1. Y2AsPO8 (space group I-42d): DFT-PBEsol density 2.176 g/cm³, mean distance to the nearest neighbour 1.701 Å, lattice constant a 8.565 Å, lattice constant c 17.14 Å, mean distance from the Y site to its 4 nearest neighbours 2.091 Å
2. Al3Hf4 (space group P6/mmm): DFT-PBEsol formation energy -0.4 eV/atom
3. RuSnAs2 (space group R3m): MACE-MPA-0 (machine-learned potential) volume 24 Å³/atom
4. CdNaP (space group P63mc): DFT-PBEsol density 3.675 g/cm³, mean distance to the nearest neighbour 2.632 Å, lattice constant a 4.320 Å, lattice constant c 9.304 Å, mean distance from the Cd site to its 3 nearest neighbours 2.511 Å
5. ordered Na0.5Li0.5Se (space group P-3m1): LAK mean electron effective mass 0.37 m_e
6. CdHg3STe3 (space group Pmm2): DFT (r2SCAN) volume 33 Å³/atom
7. ordered NaBr0.75Cl0.25 (space group Pm-3m), at 2 GPa: BLYP mean electron effective mass 0.34 m_e
8. GeTe, two-dimensional structure, +1% biaxial strain in its plane: WC ionization energy 4.3 eV
9. α-cristobalite SiO2: rigid-ion Morse (force field) energy relative to the I-4m2 structure -208.4 meV/atom
10. BiTlS2 (space group R-3m), at 1.5 GPa: HSE06@PBE theoretical band gap 0.7 eV; vs experiment: BiTlS2 (R-3m) at ambient pressure: band gap 0.4 eV
11. AgI (space group F-43m), -1.5% biaxial strain in the (001) plane: GFN1-xTB (tight binding) volume 36 Å³/atom; vs experiment: unstrained AgI (F-43m): volume 34.31 Å³/atom (diffraction)
12. rock-salt CdO: revTPSS volume 13 Å³/atom; vs experiment: volume 12.94 Å³/atom (diffraction)
13. Co2Si-type Ni2Ge, -2% biaxial strain in the (100) plane: WC density of states within about 0.4 eV of the Fermi level 0.451 states/eV per atom, energy relative to the unstrained cell 8.914 meV/atom, mean in-plane stress, positive in tension -6.067 GPa
14. KBiTi2O6 (space group I-42m): r2SCAN+rVV10 theoretical band gap 2.5 eV; vs experiment: K0.5Bi0.5TiO3 (alloy, P4mm): optical gap 3.01 eV (ceramic, direct, UV-visible)
15. MoHfS5 (space group I4mm), at 1 GPa: DFT-PBE lattice constant a 6.464 Å, lattice constant c 11.49 Å, density 3.007 g/cm³, mean distance to the nearest neighbour 2.281 Å, shortest distance from S to its first shell of neighbours 2.207 Å, longest distance from S to its first shell of neighbours 2.424 Å
16. Sc3BN4 (space group I4/mmm): DFT-PBE bulk modulus 170 GPa